Calculated properties

Within PBE, a trigonal Sc2InAlN4(11-20) slab (P3m1, No. 156) (film thickness 5.2 Å) is found to have a mean distance to the nearest neighbour of 1.980 Å, a distance between the film's outermost nuclei of 3.651 Å and a shortest distance between two atoms of 1.810 Å. A thin (010)-oriented layer of ScIn2AlN4 (slab thickness of about 8 Å, surface indexed in the ordered cell) was studied in PBE, where its ionization energy equals 4.9 eV. Within AM05, Rb2N2O3S3 (Pm) (remark: doubtful) is found to have a hole mass (harmonic mean over directions) of 5.657 m_e. Within PBE, the (11-20) surface of PbCdSSe (R3m) (10.6 Å film) is found to have a mean distance to the nearest neighbour of 2.595 Å, a distance between the film's outermost nuclei of 8.649 Å and a shortest distance between two atoms of 2.446 Å. rhombohedral MgZnO2 (R-3m, No. 166) was studied in PBE+D3(BJ) (remark: doubtful: it includes the strain energy of another functional's geometry), where its formation energy equals -2.2 eV/atom. Cd incorporated on the Ca sublattice (CdCa) in 6R-CaSi2 (R-3m, No. 166) (on 1 of 8 sublattice sites) was studied in PBE+D3(BJ), where its density of states within about 0.4 eV of the Fermi level equals 0.208 states/eV per atom. a trigonal Ge2SiC(11-20) slab (P3m1, No. 156) (film thickness 7.2 Å) was studied in PBE, where its electron affinity equals 4.5 eV. Within r²SCAN, In2AlN3 (P3m1) is found to have a lattice constant a of 3.381 Å and a lattice constant c of 8.388 Å. orthorhombic PtPdAuIn (Pmm2, No. 25) was studied in PBE, where its lattice constant a equals 3.033 Å, its lattice constant b equals 3.828 Å, its lattice constant c equals 5.937 Å, its density equals 14.78 g/cm³, its mean distance to the nearest neighbour equals 2.849 Å and its shortest distance between two atoms equals 2.845 Å. a wurtzite CdSe(10-10) slab (P63mc, No. 186) (film thickness 15.2 Å) was studied in bond-order (force field), where its surface energy equals 0.6 J/m2. Within PBEsol, behierite (BTaO4) is found to have a volume of 9 Å³/atom. Experimentally, it has a volume of 8.82 Å³/atom (diffraction). Within PBE, a thenardite-type Ag2SO4(001) slab (film thickness 6.1 Å) is found to have a computed band gap of 1.7 eV. In experiments on bulk Ag2SO4 (orthorhombic, Fddd), the band gap is 3.86 eV (powder, 300 K, UV-vis-NIR diffuse reflectance). Within PBEsol, tetragonal MoCuAl4 (I4/mmm, No. 139) is found to have a density of states within about 0.4 eV of the Fermi level of 0.176 states/eV per atom. Ga2AsBi (P3m1) was studied in PET-OMat-S (machine-learned potential), where its elastic constant C44 equals 12.34 GPa, its Poisson's ratio (Hill average) equals 0.313, its longitudinal speed of sound in a polycrystal equals 3.320 km/s, its transverse speed of sound in a polycrystal equals 1.732 km/s and its elastic Debye temperature equals 188.5 K. Within PBEsol, a beta-FeB(001) slab (film thickness 5.9 Å) is found to have a net magnetic moment of 0.9 μB/atom. The (10-10) surface of wurtzite InN (P63mc) (9.2 Å film) was studied in PBE+D3, where its ionization energy equals 5.1 eV. Within LDA, a sheet of C (Fmmm) (5 layers) is found to have a work function of 4.7 eV. Measurements on C (graphene) find a work function of 4.92 eV (monolayer, single layer, CVD-grown, wet-transferred, KPFM). Neutral Li at an interstitial site (Li(i)) in 1T-TiSe2 (P-3m1, No. 164) (biaxially strained by -3.6% in the (0001) plane, cell of 27 atoms) was studied in GFN1-xTB (tight binding) (remark: doubtful: it relaxed to a cell whose proportions differ from the given one's by over 8%), where its density of states within about 0.4 eV of the Fermi level equals 0.790 states/eV per atom. Within PBEsol, Zr incorporated on the Cr sublattice (ZrCr) in cubic HfCr3N4 (Pm-3m, No. 221) (on 1 of 12 sublattice sites) (remark: not the ground state) is found to have a lattice constant a of 4.276 Å, a mean distance from the doped site to its 6 nearest neighbours of 2.219 Å and a change in volume per atom of 1.757 %. Within PBE+D3(BJ), rhombohedral InGaSeTe (R3m, No. 160) is found to have a mean electron effective mass of 0.07 m_e. Within PBEsol, a rhombohedral ZrTiC(11-20) slab (R3m, No. 160) (film thickness 8.0 Å) is found to have a surface energy of 2.8 J/m2. A free-standing 2D crystal of rhombohedral Tl2O (R-3m, No. 166) (4 ML) was studied in PBE+D3(BJ), where its cleavage energy equals 0.4 J/m2. Within PBE, LuRuS2 (R-3m) is found to have a volume of 17 Å³/atom. A free-standing 2D crystal of trigonal Sn2GeSe6 (P-31m, No. 162) (2 ML) was studied in r2SCAN+D3(BJ), where its computed smallest direct gap equals 0.960 eV. A free-standing 2D crystal of 1T-HfS2 (2 ML) was studied in LDA, where its ionization energy equals 6.5 eV. A neutral C vacancy (VC) (next to 3 Nb and 3 W) in trigonal TaNbW2C4 (P3m1, No. 156) (calculated in a cell of 32 atoms) was studied in PBEsol, where its mean outward shift of the defect site's first shell of neighbours equals 0.068 Å and its largest shift of a host atom equals 0.101 Å. Within vdW-DF-cx, a thin (11-20)-oriented layer of AlCu (film thickness ~8 Å) is found to have a work function of 4.3 eV. tetragonal CdCl2 (P-4m2, No. 115) was studied in LDA, where its hole mass (harmonic mean over directions) equals 0.802 m_e. Within r²SCAN, the (001) surface of rutile GeO2 (P42/mnm) (4.3 Å film) is found to have an ionization energy of 7.2 eV. Within RPBE, an orthorhombic Ni2CuSn(100) slab (Ama2, No. 40) (film thickness 8.6 Å) (remark: doubtful: it includes the strain energy of another functional's geometry) is found to have a surface energy of 1.1 J/m2. Ta2NbC3 (P-3m1) was studied in PBEsol, where its lowest optical phonon at the zone centre (negative if imaginary) equals 110.8 cm⁻¹. an orthorhombic HInO2(100) slab (Pmn21, No. 31) (film thickness 6.5 Å) was studied in LDA, where its electron affinity equals 5.1 eV.